According to DFT (PBEsol), CdAl4Sb3AsSe [Pm] has a volume of 27.7 Å^3/atom.

At the MACE-MPA-0 (machine-learned potential) level, KAuSe2 [P4/mbm] shows a volume of 30.1 Å^3/atom. In experiments on KAuSe2 (P4/mbm), the volume is 27.16 Å³/atom (diffraction).

At the r2SCAN meta-GGA level, YPd4Sb2 [P4_2/mnm] shows a volume of 19.2 Å^3/atom.

At the MACE-MPA-0 (machine-learned potential) level, HgAsP [R3m] shows a volume of 27.5 Å^3/atom.

At the DFT (PBEsol) level, Sn4Cd4S4Te3Se [Fmm2] shows a volume of 24.9 Å^3/atom.

According to r2SCAN meta-GGA, LaNiO3 [R-3c] has a volume of 11.1 Å^3/atom. Measurements on it find a volume of 11.25 Å³/atom (diffraction).

According to DFT (PBEsol), Cs5AuBr4 [I4/mmm] has a volume of 46.3 Å^3/atom.

According to SevenNet-l3i5 (machine-learned potential), SrSnO3 [Imma] has a volume of 13.8 Å^3/atom. When SrSnO3 (Pnma) is measured, the volume is 13.13 Å³/atom (diffraction).

At the r2SCAN+D3(BJ)-ATM level, Mg3V2O8 [R-3m] shows a volume of 10.8 Å^3/atom.

At the DFT (PBEsol) level, SrPdNiAl5 [Imm2] shows a volume of 17.9 Å^3/atom.

According to MEAM (force field), VNi [P4/mmm] has a volume of 12.4 Å^3/atom.

According to PET-OMat-S (machine-learned potential), Au5Ag6Zn [Immm] has a volume of 17.6 Å^3/atom.

At the PET-OMAD-S (machine-learned potential) level, NbW3 [Fm-3m] shows a volume of 16.1 Å^3/atom.

At the DFT (PBEsol) level, YLuBiSbO8 [C2] shows a volume of 12.5 Å^3/atom.

According to DFT (PBEsol), Ta2Nb4Al7 [R-3m] has a volume of 16.1 Å^3/atom.

At the r2SCAN+D3(BJ) level, MgCdZnSe3 [P6_3mc] shows a volume of 25.5 Å^3/atom.

According to r2SCAN meta-GGA, Tl5BiSe4 [C2/m] has a volume of 32.2 Å^3/atom.

According to rVV10, MgMn2O8 [P-3m1] has a volume of 13.8 Å^3/atom.

At the r2SCAN meta-GGA level, MgIrGe [P4/nmm] shows a volume of 17.1 Å^3/atom.

At the r2SCAN meta-GGA level, MgIn3Sn2 [Cmmm] shows a volume of 25.5 Å^3/atom.

According to PET-OMAD-S (machine-learned potential), chalcopyrite CuAlSe2 has a volume of 21.3 Å^3/atom. Experiment gives CuAlSe2 (I-42d) a volume of 21.54 Å³/atom (diffraction).

At the DFT (PBEsol) level, In5N2P3 [Cm] shows a volume of 20.9 Å^3/atom.

At the MACE-MPA-0 (machine-learned potential) level, ScHfCuGa [F-43m] shows a volume of 17.7 Å^3/atom.

At the r2SCAN meta-GGA level, Rb4AsI [C2/m] shows a volume of 52.2 Å^3/atom.

At the HSE06 hybrid DFT level, CdBiO3 [R3] shows a volume of 14.4 Å^3/atom.

According to MACE-MPA-0 (machine-learned potential), KI2 [C2/m] has a volume of 54.4 Å^3/atom.

At the PET-OMat-S (machine-learned potential) level, ordered Cs0.8K0.2H [R-3m] shows a volume of 31.2 Å^3/atom.

At the r2SCAN meta-GGA level, Sc2Zr2SeS5 [Pm] shows a volume of 22.3 Å^3/atom.

According to r2SCAN meta-GGA, rock-salt MoC has a volume of 10.4 Å^3/atom.

At the r2SCAN meta-GGA level, AgAuPdSn [P3m1] shows a volume of 18.7 Å^3/atom.

At the EAM (force field) level, Ta5W [Cmmm] shows a volume of 17.6 Å^3/atom.

At the r2SCAN meta-GGA level, HgSnBi2 [Fm-3m] shows a volume of 28.8 Å^3/atom.